Simulation summary

| formula | space group | system | method | remark | result | lab value |
|---|---|---|---|---|---|---|
| Sn₂CGe | No. 115 | neutral C-on-Ge antisite defect (CGe), periodic cell with 32 atoms | GGA-PBEsol | - | D(E) averaged from about 0.4 eV below to about 0.4 eV above E_F 0.182 states/eV per atom | - |
| litharge (PbO) | - | isolated sheet, 2 ML | DFT-LDA | - | calculated bandgap energy 1.97 eV | bulk PbO (tetragonal alpha-PbO (litharge), P4/nmm): band gap = 1.8 eV (single crystal, reflectivity) |
| TiSn₂O₆ | No. 21 | - | GGA-PBEsol | - | mean high-frequency relative permittivity 2.985 | - |
| α-SnO | - | - | vdW-DF | doubtful: it relaxed to a cell whose proportions differ from the given one's by over 8% | mean atomic volume 21.5 A^3/atom | volume = 17.48 Å³/atom (diffraction) |
| (0 0 1) WMo₆ surface | No. 12 | 5.2-Å-thick slab | RPBE | - | electron work function 3.08 eV | - |
| NaLiSc₂Te₄ | No. 123 | - | PET-OMat-S (machine-learned potential) | - | formation enthalpy -1.04 eV atom⁻¹ | - |
| WMoO6 | Pmn21 | sheet, 1 layer | vdW-DF2 | doubtful | ionisation energy 8.29 eV | - |
| calcite-type NaNO₃ | - | - | GGA-PBEsol | - | a 5.113 Å; cell length c 16.44 Å | a = 5.07, c = 16.822 Å |
| M'-YTaO₄ | No. 13 | - | GGA-PBEsol | - | a 5.103 Å; lattice constant b 5.418 Å; cell length c 5.284 Å | a = 5.11, c = 5.292 Å (XRD, on the paper's own axes) |
| WSiC₂ | No. 156 | B incorporated on the Si sublattice (BSi) (site 1 of 3), 16.7% B-doped | GGA-PBEsol | - | a 3.070 Å; cell length c 16.42 Å; mean dopant-site bond length (CN = 4) 1.779 Å; relative variation of the volume per atom -2.841 % | - |
| BaSrAl2As2 | Pm | neutral Sr vacancy, 24-atom cell | GGA-PBEsol | - | mean outward displacement of first-shell atoms from the defect site -0.013 Å; greatest distance moved by any host atom 0.204 Å | - |
| (1 1 1) AuCu3-type LuGa₃ surface | - | 4.8-Å-thick slab | DFT-LDA | doubtful: it includes the strain energy of another functional's geometry | γ_surf 1.22 J m⁻² | - |
| (11-20) YAlO₃ surface | No. 167 | 5.3-Å-thick slab | GGA-PBEsol | - | γ_surf 1.33 J m⁻² | - |
| GaSb | P3m1 | Pb substituting for Ga, 1 in 18 | GGA-PBE | - | calculated HOMO-LUMO energy gap ΔE_HL 0.000 eV | - |
| (1 1 0) zincblende GaP surface | No. 216 | 7.8-Å-thick slab | PBE+D3(BJ) | - | ionisation energy 5.37 eV | ionisation energy = 5.98 eV (single crystal, (110) face, 1x1 surface) |
| W3Mo2 | I4/mmm | (110) surface, 6.7 Å film | GGA-PBEsol | - | γ_surf 3.50 J m⁻² | - |